Calculated properties

* Zr3Nb2O10 in C2/m, monoclinic: PBEsol length of lattice vector a 11.78 angstrom, b-axis length 3.558 angstrom, c-axis lattice parameter 8.682 angstrom, mass per unit volume 6.506 g/cm3, mean distance to the closest neighbouring atom 2.152 angstrom, lattice parameter β (conventional cell) 119.7 deg
* TaReMo2P4 in Pmm2: PBE length of lattice vector a 3.198 angstrom, b-axis length 3.255 angstrom, c-axis lattice parameter 11.37 angstrom, mass per unit volume 9.586 g/cm3, mean distance to the closest neighbouring atom 2.466 angstrom, smallest first-neighbour distance of phosphorus 2.456 angstrom
* glaserite-type K3ScV2O8: PBE+U length of lattice vector a 5.850 angstrom, c-axis lattice parameter 7.587 angstrom; vs experimental value: a = 5.764, c = 7.475 Å (single crystal, 293 K, single-crystal X-ray diffraction)
* YLuO3 in P3m1, trigonal: PBEsol length of lattice vector a 3.583 angstrom, c-axis lattice parameter 5.716 angstrom, mass per unit volume 8.148 g/cm3, mean distance to the closest neighbouring atom 2.223 angstrom, smallest first-neighbour distance of yttrium 2.176 angstrom, first-shell Y bond distance (max.) 2.495 angstrom
* ordered Sn0.5Ge0.125Si0.375 in Pm, monoclinic, -3% uniaxial strain parallel to [010]: PBE length of lattice vector a 7.543 angstrom, b-axis length 4.160 angstrom, c-axis lattice parameter 7.586 angstrom, mass per unit volume 4.689 g/cm3, mean distance to the closest neighbouring atom 2.557 angstrom, smallest first-neighbour distance of silicon 2.440 angstrom
* ordered In0.75Al0.25N in Pm, monoclinic, biaxial ε∥ = -0.75%, (100) plane: r2SCAN length of lattice vector a 5.585 angstrom, b-axis length 3.394 angstrom, c-axis lattice parameter 5.927 angstrom, mass per unit volume 6.318 g/cm3, mean distance to the closest neighbouring atom 2.015 angstrom, smallest first-neighbour distance of nitrogen 1.884 angstrom
* ordered Ge1.5Sn1.5N4 in P-6, hexagonal, biaxial ε∥ = -1.2%, (0001) plane: PBE length of lattice vector a 8.410 angstrom, c-axis lattice parameter 3.290 angstrom, mass per unit volume 5.654 g/cm3, mean distance to the closest neighbouring atom 1.908 angstrom, smallest first-neighbour distance of germanium 1.844 angstrom, first-shell Ge bond distance (max.) 1.910 angstrom
* ZrAl2Sn in Pmm2, orthorhombic, -2% uniaxial strain parallel to [100]: PBE length of lattice vector a 3.015 angstrom, b-axis length 5.095 angstrom, c-axis lattice parameter 5.208 angstrom, mass per unit volume 5.477 g/cm3, first-shell Al bond distance (max.) 3.108 angstrom, average transverse strain 0.476 %
* Fe5Ni in Cmmm, orthorhombic, biaxial ε∥ = +1.5%, (001) plane: PBE length of lattice vector a 4.103 angstrom, b-axis length 8.775 angstrom, c-axis lattice parameter 3.999 angstrom, mass per unit volume 7.794 g/cm3, mean distance to the closest neighbouring atom 2.475 angstrom, smallest first-neighbour distance of nickel 2.481 angstrom
* ordered ZnSe0.5Te0.5 in P3m1, trigonal, at p = 8 GPa: PBEsol length of lattice vector a 3.977 angstrom, c-axis lattice parameter 6.575 angstrom, mass per unit volume 6.219 g/cm3, mean distance to the closest neighbouring atom 2.403 angstrom, smallest first-neighbour distance of zinc 2.356 angstrom, first-shell Zn bond distance (max.) 2.534 angstrom
* YMoSe3 in P3m1, trigonal, +1.5% uniaxial strain parallel to [11-20]: PBE+D3(BJ) length of lattice vector a 3.942 angstrom, c-axis lattice parameter 9.495 angstrom, mass per unit volume 5.425 g/cm3, mean distance to the closest neighbouring atom 2.555 angstrom, smallest first-neighbour distance of yttrium 2.734 angstrom, first-shell Y bond distance (max.) 2.902 angstrom
* Co2Fe2Ru2O9 in P-3c1: PBE+U length of lattice vector a 5.138 angstrom, c-axis lattice parameter 13.83 angstrom
* Ag4CuNiSn2 in Pmm2: PBE length of lattice vector a 4.653 angstrom, b-axis length 5.708 angstrom, c-axis lattice parameter 5.278 angstrom, mass per unit volume 9.372 g/cm3, mean distance to the closest neighbouring atom 2.817 angstrom
* ScVB4 in Pmmm, orthorhombic: PBE length of lattice vector a 3.051 angstrom, b-axis length 3.277 angstrom, c-axis lattice parameter 5.291 angstrom, mass per unit volume 4.368 g/cm3, mean distance to the closest neighbouring atom 1.955 angstrom
* ZrWN2 in P-6m2, hexagonal: PBE length of lattice vector a 2.970 angstrom, c-axis lattice parameter 5.783 angstrom, mass per unit volume 11.39 g/cm3, mean distance to the closest neighbouring atom 2.194 angstrom, smallest first-neighbour distance of tungsten 2.142 angstrom, first-shell W bond distance (max.) 2.142 angstrom
* Tm3Co8Sn4 in P6_3mc, hexagonal: PBE length of lattice vector a 8.851 angstrom, c-axis lattice parameter 7.398 angstrom
* HfZrN in Pm: r2SCAN length of lattice vector a 5.390 angstrom, b-axis length 3.269 angstrom, c-axis lattice parameter 10.69 angstrom, mass per unit volume 10.00 g/cm3, mean distance to the closest neighbouring atom 2.237 angstrom, lattice parameter β (conventional cell) 90.60 deg
* BN in P63/mmc: rVV10 length of lattice vector a 2.516 angstrom, mass per unit volume 2.248 g/cm3, mean distance to the closest neighbouring atom 1.452 angstrom, smallest first-neighbour distance of nitrogen 1.452 angstrom, first-shell N bond distance (max.) 1.452 angstrom; vs experimental value: a = 2.5, c = 6.66 Å (hexagonal, 298 K), density 2.25 g/cm³ (hexagonal, theoretical)
* Ta3MoO6 in R3, rhombohedral, +1% uniaxial strain parallel to [0001]: PBEsol length of lattice vector a 4.808 angstrom, c-axis lattice parameter 16.74 angstrom, mass per unit volume 10.93 g/cm3, mean distance to the closest neighbouring atom 2.093 angstrom, smallest first-neighbour distance of molybdenum 2.118 angstrom, first-shell Mo bond distance (max.) 2.149 angstrom
* TaWSSe3 in P3m1, trigonal, biaxial ε∥ = -1.2%, (11-20) plane: rVV10 length of lattice vector a 3.369 angstrom, c-axis lattice parameter 12.63 angstrom, mass per unit volume 8.405 g/cm3, mean distance to the closest neighbouring atom 2.549 angstrom, smallest first-neighbour distance of tantalum 2.598 angstrom, first-shell Ta bond distance (max.) 2.613 angstrom
* ordered Cd0.5Zn0.5Se0.5Te0.5 in R3m, rhombohedral: r2SCAN length of lattice vector a 4.333 angstrom, c-axis lattice parameter 21.18 angstrom, mass per unit volume 5.560 g/cm3, mean distance to the closest neighbouring atom 2.553 angstrom
* B3Al2Sb5 in I-4m2, tetragonal, biaxial ε∥ = -1%, (001) plane: PBE length of lattice vector a 3.926 angstrom, c-axis lattice parameter 29.21 angstrom, mass per unit volume 5.127 g/cm3, mean distance to the closest neighbouring atom 2.398 angstrom, smallest first-neighbour distance of aluminum 2.617 angstrom, first-shell Al bond distance (max.) 2.617 angstrom
* Sc5In2N7 in I4/mmm, tetragonal, biaxial ε∥ = -1.5%, (001) plane: PBEsol length of lattice vector a 3.147 angstrom, c-axis lattice parameter 32.23 angstrom, mass per unit volume 5.750 g/cm3, mean distance to the closest neighbouring atom 2.221 angstrom, smallest first-neighbour distance of indium 2.225 angstrom, first-shell In bond distance (max.) 2.375 angstrom
* Pr2Mn2RuIn9 in Cmcm, orthorhombic: PBE length of lattice vector a 14.48 angstrom, b-axis length 8.289 angstrom, c-axis lattice parameter 10.64 angstrom
* ordered Al1.75Ga0.25NP in Pm, monoclinic, at p = 2 GPa: PBEsol length of lattice vector a 5.968 angstrom, b-axis length 3.449 angstrom, c-axis lattice parameter 11.41 angstrom, mass per unit volume 3.100 g/cm3, mean distance to the closest neighbouring atom 2.040 angstrom, smallest first-neighbour distance of phosphorus 2.221 angstrom
* MgMn3Cr4O12 in Im-3, cubic: PBE+U length of lattice vector a 7.435 angstrom
* chalcopyrite magnesium silicon nitride: PBEsol length of lattice vector a 4.609 angstrom, c-axis lattice parameter 7.993 angstrom, mass per unit volume 3.146 g/cm3, mean distance to the closest neighbouring atom 1.840 angstrom; vs experimental value: MgSiN2 (Pna21): density 3140 kg/m³ (ceramic, 300 K)
* GaBNP in P3m1, trigonal: rev-vdW-DF2 length of lattice vector a 2.594 angstrom, c-axis lattice parameter 9.145 angstrom, mass per unit volume 3.912 g/cm3, mean distance to the closest neighbouring atom 2.046 angstrom, smallest first-neighbour distance of phosphorus 2.594 angstrom, first-shell P bond distance (max.) 2.765 angstrom
* ordered Hf0.5Zr0.5TaTe4 in P2/m, monoclinic, -2.4% uniaxial strain parallel to [010]: r2SCAN+D3(BJ) length of lattice vector a 6.661 angstrom, b-axis length 3.741 angstrom, c-axis lattice parameter 13.65 angstrom, mass per unit volume 8.067 g/cm3, mean distance to the closest neighbouring atom 2.828 angstrom, smallest first-neighbour distance of hafnium 2.844 angstrom
* CuCrP2O7 in C2, monoclinic: PBE+U length of lattice vector a 6.701 angstrom, b-axis length 8.278 angstrom, c-axis lattice parameter 4.564 angstrom, lattice parameter β (conventional cell) 104.0 deg
* TaMoS4 in P-6m2, hexagonal, at p = 3 GPa: PBE+D3(BJ) length of lattice vector a 3.198 angstrom, c-axis lattice parameter 11.65 angstrom, mass per unit volume 6.521 g/cm3, mean distance to the closest neighbouring atom 2.422 angstrom, smallest first-neighbour distance of molybdenum 2.403 angstrom, first-shell Mo bond distance (max.) 2.403 angstrom
* AlBN2 in R3m, rhombohedral, at p = 10 GPa: PBEsol length of lattice vector a 2.808 angstrom, c-axis lattice parameter 13.88 angstrom, mass per unit volume 3.459 g/cm3, mean distance to the closest neighbouring atom 1.625 angstrom, smallest first-neighbour distance of nitrogen 1.507 angstrom, first-shell N bond distance (max.) 1.858 angstrom